First-principles data

Within PBE, cubic Ta₃NiAl₂C (Fd3̄m) is found to have a largest single-site spin moment (m_max) of 0.000 μ_B.

Within HSE06, hexagonal WVS₄ (P6̄m2) (ε_biax = +1% in the (0001) plane) is found to have a largest single-site spin moment (m_max) of 1.021 μ_B.

Within PBE, Co10NiCu (P3m1) (-1.6% biaxial strain in the (0001) plane) is found to have a largest single-site spin moment (m_max) of 1.734 μ_B and an avg. in-plane stress (+ = tension) of -7.623 GPa.

Within PBE, tetragonal CrTaO₄ (chromium(III) tantalate) (I4₁md) (spin-polarized, FM) is found to have a largest single-site spin moment (m_max) of 3.006 μ_B.

Within HSE06, HfTiV2O8 (Imm2) (-0.8% biaxial strain in the (001) plane) is found to have a largest single-site spin moment (m_max) of 0.788 μ_B.

tetragonal RbYCr₂O₆ (P4/mmm) (uniaxial strain ∥ [100]: -3.6%, transverse dimensions constant) was studied in HSEsol, where its largest single-site spin moment (m_max) equals 1.772 μ_B.

hexagonal TiReS₂Se₂ (P6̄m2) (ε_biax = -2.25% in the (0001) plane) was studied in PBE+D3(BJ) (remark: doubtful), where its largest single-site spin moment (m_max) equals 0.118 μ_B.

Within PBE, rhombohedral LuCoNiO₄ (R3m) (remark: doubtful) is found to have a largest single-site spin moment (m_max) of 1.557 μ_B.

Within PBE+U, monoclinic VBi₄Al₇O₁₈ (P2) is found to have a largest single-site spin moment (m_max) of 1.880 μ_B.

Within PBE+U, GdMn4Al8 (I4/mmm) is found to have a largest single-site spin moment (m_max) of 6.920 μ_B.

Within PBE+U, rhombohedral KCoSbO₄ (R3̄) is found to have a largest single-site spin moment (m_max) of 2.720 μ_B.

Within HSE06, rhombohedral ScCrFeCoO₆ (R3) (sheared by +1.5% between the [11̄00] and [0001] axes) is found to have a largest single-site spin moment (m_max) of 3.998 μ_B.

monoclinic MnPS₃ (manganese thiophosphate) (C2/m) was studied in LDA, where its largest single-site spin moment (m_max) equals 3.988 μ_B. In the lab, MnPS3 (C2/m) shows an ordered moment of 4.43 μB (monoclinic layered, antiferromagnetic, for Mn, neutron powder diffraction).

monoclinic CrF₂ (chromous fluoride) (P2₁/c) (uniaxial strain ε = +0.75% along [100]) was studied in PBEsol, where its largest single-site spin moment (m_max) equals 3.462 μ_B, its strain energy equals 0.021 meV per atom and its axial stress under uniaxial loading (tensile positive) equals 0.271 GPa. When unstrained CrF2 (distorted rutile, P21/c) is measured, the ordered moment is 4 μB (for Cr).

Within PBE, orthorhombic Y₄Fe₁₃B₄ (Cmmm) is found to have a largest single-site spin moment (m_max) of 2.430 μ_B.

Within PBE+U, orthorhombic Ba₂Cr₂O₅ (Pbam) is found to have a largest single-site spin moment (m_max) of 2.890 μ_B.

Within PBE, monoclinic LiFeAs₂O₇ (C2) (lattice fixed to that of LiAlAs₂O₇) is found to have a largest single-site spin moment (m_max) of 4.006 μ_B. In the lab, unstrained LiFeAs2O7 (C2) shows an ordered moment of 4.28 μB (for Fe, incommensurate spiral structure, neutron powder diffraction).

Within PBE+U, alpha-iron(II) sulphate (Cmcm) (uniaxial strain ∥ [100]: +2.4%, transverse dimensions constant) is found to have a largest single-site spin moment (m_max) of 3.617 μ_B. Experiment gives unstrained FeSO4 (orthorhombic, Cmcm) an ordered moment of 4.1 μB (for Fe, 4.2 K).

Within revPBE, an isolated sheet of CoBr₂ (cobaltous bromide) (uniaxial ε = +1.6% along the shortest lattice translation) is found to have a largest single-site spin moment (m_max) of 2.486 μ_B, a strain energy of -0.629 meV per atom and a uniaxial membrane stress (negative in compression) of 0.422 N/m.

Within RPBE, MnAl (Pm-3m) (remark: not the ground state) is found to have a largest single-site spin moment (m_max) of 2.616 μ_B. Experimentally, MnAl (τ, P4/mmm) has an ordered moment of 1.94 μB (for Mn).

A sheet of FeCl3 was studied in r2SCAN, where its largest single-site spin moment (m_max) equals 3.978 μ_B.

Within r2SCAN, tetragonal VTaO₄ (I4̄m2) (ferromagnetic (001) planes stacked antiferromagnetically) is found to have a largest single-site spin moment (m_max) of 1.861 μ_B.

hexagonal ScCr₃ZnO₈ (P6₃mc) was studied in r2SCAN, where its largest single-site spin moment (m_max) equals 2.470 μ_B.

Within r²SCAN+rVV10, FePS3 (C2/m) (+2.25% biaxial strain in the (001) plane) is found to have a largest single-site spin moment (m_max) of 3.534 μ_B. Experimentally, unstrained FePS3 (monoclinic layered, C2/m) has an ordered moment of 4.52 μB (single crystal, for Fe, 2 K, single-crystal neutron diffraction).